PBEsol gives CsTlCl2 (P-3m1) a Debye characteristic temperature from elastic data of 121.8 K.

PET-OMat-S+D3(BJ) (machine-learned potential) predicts that ordered InP₀.₄As₀.₆ (C2, monoclinic) has a GH of 27.92 GPa, a VRH-averaged elastic modulus E of 72.06 GPa, a Poisson's ratio (Hill) of 0.290, a Vickers hardness (empirical model) of 4.216 GPa, a longitudinal sound velocity vl (polycrystalline) of 4.251 km/s and a S-wave velocity of the polycrystalline material of 2.310 km/s.

HSE06@PBE predicts that AlB₂N₃ (C2/m, monoclinic) (under 0.5 GPa) has a computed minimum direct band gap of 4.440 eV.

PBEsol predicts that W (Im-3m) has a Debye characteristic temperature from elastic data of 377.3 K. When it is measured, the Debye temperature is 315 K (average value).

PBE gives ordered Hf₀.₅Ti₀.₅O₂ (P4̄m2, tetragonal) a ΔEf of -3.11 eV atom⁻¹. As measured, HfTiO4 (orthorhombic alpha-PbO2 type, disordered, Pbcn) has a formation enthalpy of -2034 kJ/mol, or -3.513 eV/atom (powder, 298 K, oxide-melt solution calorimetry with tabulated oxide enthalpies).

PBE gives Ba₃Cd₂Sb₄ (C2/m, monoclinic) (+1% strain applied along the [010] axis) a computed band gap of 0.00 eV.

rigid-ion Morse (force field) predicts that ordered Sn₀.₅Si₀.₅O₂ (P2₁/c, monoclinic) (under 2.5 GPa) has a mean atomic volume of 10.0 Å3/atom.

r²SCAN predicts that ordered Ge₀.₀₆₂₅Si₀.₉₃₇₅ (Amm2, orthorhombic) (under biaxial strain of +1% in the (010) plane) has a mh* (harmonic average over directions) of 0.214 mₑ, a strain energy Es of 2.718 meV atom⁻¹ and an avg. in-plane stress (+ = tension) of 2.144 GPa.

PET-OMat-S (machine-learned potential) predicts that PbSiO₃ (lead(II) metasilicate) (Pm3̄m, cubic) (under biaxial strain of +0.8% in the (111) plane) has a mean atomic volume of 10.7 Å3/atom. When unstrained PbSiO3 (P2/c) is measured, the volume is 14.79 Å³/atom (diffraction).

MACE-MPA-0 (machine-learned potential) gives Nb₂O₅ (diniobium pentoxide) (I4/mmm, tetragonal) a mean atomic volume of 19.4 Å3/atom. In experiments on Nb2O5 (C2/c), the volume is 11.91 Å³/atom (diffraction).

PET-OMat-S (machine-learned potential) gives TiCrC2 (R-3m) (+1.5% biaxial strain in the (0001) plane) a strain energy Es of 5.795 meV atom⁻¹ and an avg. in-plane stress (+ = tension) of 6.500 GPa.

PBEsol predicts that cubic perovskite magnesium metastannate has a crystal density of 5.028 g/cm³, a mean NN distance of 2.155 Å, an a-axis lattice constant of 3.981 Å and a mean Mg-site bond distance (CN = 12) of 2.815 Å.

PBE predicts that Mn₃Fe₉Co₄ (Pmmm, orthorhombic) (+0.75% strain applied along the [001] axis) has a net magnetic moment μ of 2.05 μB/atom.

PBEsol gives MnAl (manganese aluminum) (Pm3̄m, cubic) a net magnetic moment μ of 0.92 μB/atom.

MACE-MPA-0+D3(BJ) (machine-learned potential) gives Sn2LaTaO6 (C2/m) (remark: without LO-TO splitting) a highest optical phonon frequency at Γ of 750 cm⁻¹.

r²SCAN gives BaLa₂CoO₅ (P4/mbm, tetragonal) a net magnetic moment μ of 0.00 μB/atom.

revPBE gives Cu3Au-type HfIr₃ an average DOS within approximately ±0.2 eV of the Fermi level of 0.734 states/eV per atom, an average vF of 4.718 10⁵ m/s, a GH of 150.8 GPa, a VRH-averaged elastic modulus E of 381.0 GPa, an elastic stiffness coefficient c11 of 399.4 GPa and an elastic stiffness coefficient c12 of 202.4 GPa.

MACE-MPA-0 (machine-learned potential) gives GaAl₂As₃ (Cm, monoclinic) (ordered, space group Cm, 39% unlike pairs) a Debye characteristic temperature from elastic data of 337.4 K.

SevenNet-0 (machine-learned potential) predicts that hexagonal germanium(IV) oxide (under biaxial strain of +2% in the (0001) plane) has a mean atomic volume of 14.8 Å3/atom. Measurements on unstrained GeO2 (P3121) find a volume of 13.54 Å³/atom (298 K, diffraction).

r²SCAN predicts that ZrTiCo₂Bi₂ (P4̄m2, tetragonal) (remark: doubtful) has an average high-frequency dielectric constant of 19.73 and a static refractive index n(0) averaged over directions of 4.441.

vdW-DF-cx gives NiCoPt₂ (Cmmm, orthorhombic) (under biaxial strain of -2% in the (010) plane) a computed band gap of 0.00 eV.

LDA gives PtNi3GeSi3 (Pm) a shortest bond length from Pt to its first coordination sphere of 2.352 Å and a largest Pt–ligand distance in the first coordination shell of 2.785 Å.

PBE predicts that MgCd2S2Se (P3m1) has a crystal density of 4.121 g/cm³, a mean NN distance of 2.536 Å, an a-axis lattice constant of 4.213 Å, a c lattice constant of 10.28 Å and a mean Cd-site bond distance (CN = 4) of 2.590 Å.

optB88-vdW gives NbMo2WSe8 (Pmm2) (-1.5% biaxial strain in the (010) plane) an average DOS within approximately ±0.4 eV of the Fermi level of 0.341 states/eV per atom.